First-principles data

ScAgP2S6 (space group P-31c, No. 163); DFT (LDA); volume per atom 19.7 Å3/atom; vs experimental value: volume = 21.28 Å³/atom (diffraction)
L12 Fe3Pt (space group Pm-3m, No. 221); EAM (force field); volume per atom 11.9 Å3/atom; vs experimental value: volume = 14.49 Å³/atom (diffraction)
ordered K0.5Na1.5BaSnO4 (space group P1, No. 1); MACE-MPA-0 (machine-learned potential); volume per atom 16.8 Å3/atom
Zn3CdTeSe2S (space group Cm); DFT-PBEsol; volume per atom 24.3 Å3/atom
diaspore-type ScHO2; DFT-PBE; volume per atom 10.1 Å3/atom
YLu3O3S3 (space group Pm, No. 6); MACE-MPA-0 (machine-learned potential); volume per atom 19.0 Å3/atom
NbTi (space group Cmmm, No. 65); PET-OMat-S (machine-learned potential); volume per atom 17.7 Å3/atom
Rb2CdI3Cl (space group Immm, No. 71); PBE+D3(BJ); volume per atom 40.4 Å3/atom